{"formula": "rhombohedral Cr2S3", "xc": "r²SCAN", "largest site-resolved magnetic moment [Bohr magnetons]": 2.65, "Js [T]": 0.00, "lowest energy among non-FM spin configurations, referenced to FM [meV per magnetic atom]": -19, "experiment": "ordered moment = 1.36 μB (β, for Cr, 4.2 K, Cr II site)"}
{"formula": "ytterbium yttrium hydride YbYH3", "sg": "No. 227", "xc": "r²SCAN", "largest site-resolved magnetic moment [Bohr magnetons]": 0.25, "Js [T]": 0.16, "magnitude of the spin polarisation P at the Fermi energy [%]": 63, "lowest energy among non-FM spin configurations, referenced to FM [meV per magnetic atom]": 13.8}
{"formula": "bismuth nickel manganese oxide Bi2NiMnO6", "sg": "No. 146", "xc": "r2SCAN+U", "largest site-resolved magnetic moment [Bohr magnetons]": 2.75, "Js [T]": 0.49, "lowest energy among non-FM spin configurations, referenced to FM [meV per magnetic atom]": 18, "experiment": "Bi2NiMnO6 (C2): saturation moment per atom = 0.4 μB (bulk)"}
{"formula": "Ca2MnSbO6", "sg": "No. 14", "xc": "r2SCAN+U+rVV10", "largest site-resolved magnetic moment [Bohr magnetons]": 3.34, "Js [T]": 0.00, "lowest energy among non-FM spin configurations, referenced to FM [meV per magnetic atom]": -2}
{"formula": "CrSbPo", "sg": "No. 29", "xc": "r2SCAN+rVV10", "largest site-resolved magnetic moment [Bohr magnetons]": 3.18, "Js [T]": 0.45, "lowest energy among non-FM spin configurations, referenced to FM [meV per magnetic atom]": 20}
{"formula": "beryllium manganese aluminum oxide BeMnAl2O6", "sg": "No. 31", "xc": "r2SCAN+U", "remark": "the magnetic order is undecided", "largest site-resolved magnetic moment [Bohr magnetons]": 2.54, "Js [T]": 0.00}
{"formula": "Gd3ScS6", "sg": "Pmn21", "xc": "PBE", "largest site-resolved magnetic moment [Bohr magnetons]": 6.89, "Js [T]": 0.38, "lowest energy among non-FM spin configurations, referenced to FM [meV per magnetic atom]": -5}
{"formula": "K2MnCl4", "sg": "I212121", "xc": "r2SCAN+U", "largest site-resolved magnetic moment [Bohr magnetons]": 4.49, "Js [T]": 0.00, "lowest energy among non-FM spin configurations, referenced to FM [meV per magnetic atom]": -16}
{"formula": "uranium chromium carbide UCrC2", "sg": "No. 62", "xc": "r²SCAN", "largest site-resolved magnetic moment [Bohr magnetons]": 1.49, "Js [T]": 0.00, "magnitude of the spin polarisation P at the Fermi energy [%]": 0.0, "lowest energy among non-FM spin configurations, referenced to FM [meV per magnetic atom]": -56}
{"formula": "iron antimonide FeSb2", "sg": "No. 58", "xc": "r²SCAN", "largest site-resolved magnetic moment [Bohr magnetons]": 2.03, "Js [T]": 0.00, "magnitude of the spin polarisation P at the Fermi energy [%]": 0.0}
{"formula": "Fe3AlO6", "sg": "Pna21", "xc": "r²SCAN", "largest site-resolved magnetic moment [Bohr magnetons]": 3.80, "Js [T]": 0.57, "lowest energy among non-FM spin configurations, referenced to FM [meV per magnetic atom]": -266}
{"formula": "Na2VTeO6", "sg": "P21/c", "xc": "r²SCAN", "largest site-resolved magnetic moment [Bohr magnetons]": 0.79, "Js [T]": 0.11, "lowest energy among non-FM spin configurations, referenced to FM [meV per magnetic atom]": 5}
{"formula": "Ca3EuN2I2", "sg": "Pm", "xc": "r²SCAN", "largest site-resolved magnetic moment [Bohr magnetons]": 6.67, "Js [T]": 0.44, "lowest energy among non-FM spin configurations, referenced to FM [meV per magnetic atom]": 1}
{"formula": "barium strontium iron oxide Ba3SrFeO5", "sg": "No. 63", "xc": "r2SCAN+U", "largest site-resolved magnetic moment [Bohr magnetons]": 3.36, "Js [T]": 0.00, "lowest energy among non-FM spin configurations, referenced to FM [meV per magnetic atom]": -71}
{"formula": "Fe-Pd-Cu compound FePd2Cu", "sg": "No. 139", "xc": "r²SCAN", "largest site-resolved magnetic moment [Bohr magnetons]": 3.46, "Js [T]": 0.86, "magnitude of the spin polarisation P at the Fermi energy [%]": 46, "lowest energy among non-FM spin configurations, referenced to FM [meV per magnetic atom]": 83}
{"formula": "FeBrF", "sg": "No. 14", "xc": "r2SCAN+rVV10", "largest site-resolved magnetic moment [Bohr magnetons]": 3.38, "Js [T]": 0.00, "lowest energy among non-FM spin configurations, referenced to FM [meV per magnetic atom]": -1}
{"formula": "AgNi3O4", "sg": "Cmmm", "xc": "r2SCAN+U", "largest site-resolved magnetic moment [Bohr magnetons]": 1.68, "Js [T]": 0.00, "magnitude of the spin polarisation P at the Fermi energy [%]": 0.0, "lowest energy among non-FM spin configurations, referenced to FM [meV per magnetic atom]": -60}
{"formula": "gold vanadium sulfide AuVS2", "sg": "No. 160", "xc": "r²SCAN", "largest site-resolved magnetic moment [Bohr magnetons]": 1.50, "Js [T]": 0.00, "magnitude of the spin polarisation P at the Fermi energy [%]": 0.0, "lowest energy among non-FM spin configurations, referenced to FM [meV per magnetic atom]": -144}
{"formula": "lithium cobalt oxide Li2CoO3", "sg": "No. 11", "xc": "r2SCAN+U", "largest site-resolved magnetic moment [Bohr magnetons]": 0.95, "Js [T]": 0.00}
{"formula": "strontium chromium osmium oxide Sr2CrOsO6", "sg": "No. 155", "xc": "r2SCAN+U", "largest site-resolved magnetic moment [Bohr magnetons]": 2.29, "Js [T]": 0.00, "lowest energy among non-FM spin configurations, referenced to FM [meV per magnetic atom]": -279, "experiment": "Sr2CrOsO6 (R-3): ordered moment = 2.03 μB (for Cr, give or take 0.3, at 2 K, by neutron diffraction, on a powder); Sr2CrOsO6 (R-3): saturation moment per atom = 0.022 μB (polycrystal, 4.5 K, vibrating-sample magnetometry up to 35 T)"}
{"formula": "potassium iron telluride KFeTe2", "sg": "No. 119", "xc": "r²SCAN", "largest site-resolved magnetic moment [Bohr magnetons]": 3.43, "Js [T]": 0.00}
{"formula": "Li-Mn-Co compound LiMnCo2", "sg": "No. 225", "xc": "r2SCAN+rVV10", "largest site-resolved magnetic moment [Bohr magnetons]": 2.84, "Js [T]": 0.00, "magnitude of the spin polarisation P at the Fermi energy [%]": 0.0, "lowest energy among non-FM spin configurations, referenced to FM [meV per magnetic atom]": -41}
{"formula": "Co-Zn compound Co3Zn", "sg": "No. 221", "xc": "PBE", "largest site-resolved magnetic moment [Bohr magnetons]": 1.64, "Js [T]": 1.20, "magnitude of the spin polarisation P at the Fermi energy [%]": 89, "lowest energy among non-FM spin configurations, referenced to FM [meV per magnetic atom]": 88}
{"formula": "Mn2SeO6", "sg": "No. 149", "xc": "r2SCAN+U", "largest site-resolved magnetic moment [Bohr magnetons]": 4.28, "Js [T]": 0.99, "lowest energy among non-FM spin configurations, referenced to FM [meV per magnetic atom]": 4}
{"formula": "cesium silver nickel fluoride Cs2AgNiF6", "sg": "No. 65", "xc": "r2SCAN+U", "largest site-resolved magnetic moment [Bohr magnetons]": 1.68, "Js [T]": 0.00, "lowest energy among non-FM spin configurations, referenced to FM [meV per magnetic atom]": -84}
{"formula": "ScMnZn", "sg": "P4122", "xc": "r²SCAN", "largest site-resolved magnetic moment [Bohr magnetons]": 3.57, "Js [T]": 0.00, "magnitude of the spin polarisation P at the Fermi energy [%]": 0.0, "lowest energy among non-FM spin configurations, referenced to FM [meV per magnetic atom]": -179}
{"formula": "Cu(NO3)2", "sg": "No. 15", "xc": "PBEsol", "largest site-resolved magnetic moment [Bohr magnetons]": 0.50, "Js [T]": 0.00, "lowest energy among non-FM spin configurations, referenced to FM [meV per magnetic atom]": -65}
{"formula": "iron iridium gallium arsenide Fe4Ir2GaAs", "sg": "No. 115", "xc": "PBE", "largest site-resolved magnetic moment [Bohr magnetons]": 2.84, "Js [T]": 1.13, "magnitude of the spin polarisation P at the Fermi energy [%]": 18, "lowest energy among non-FM spin configurations, referenced to FM [meV per magnetic atom]": 95}
{"formula": "lithium magnesium iron fluoride LiMgFeF6", "sg": "No. 102", "xc": "r2SCAN+U", "remark": "the magnetic order is undecided", "largest site-resolved magnetic moment [Bohr magnetons]": 4.11, "Js [T]": 0.60, "lowest energy among non-FM spin configurations, referenced to FM [meV per magnetic atom]": 0.0}
{"formula": "iron hafnium oxide FeHf2O5", "sg": "No. 63", "xc": "PBE", "largest site-resolved magnetic moment [Bohr magnetons]": 3.27, "Js [T]": 0.00, "lowest energy among non-FM spin configurations, referenced to FM [meV per magnetic atom]": -25}
{"formula": "calcium nickel iridium oxide Ca2NiIrO6", "sg": "No. 14", "xc": "r²SCAN", "largest site-resolved magnetic moment [Bohr magnetons]": 1.46}
{"formula": "cesium silver cadmium fluoride Cs3Ag2Cd3F12", "sg": "No. 1", "xc": "PBE", "largest site-resolved magnetic moment [Bohr magnetons]": 0.50, "Js [T]": 0.00, "lowest energy among non-FM spin configurations, referenced to FM [meV per magnetic atom]": -5}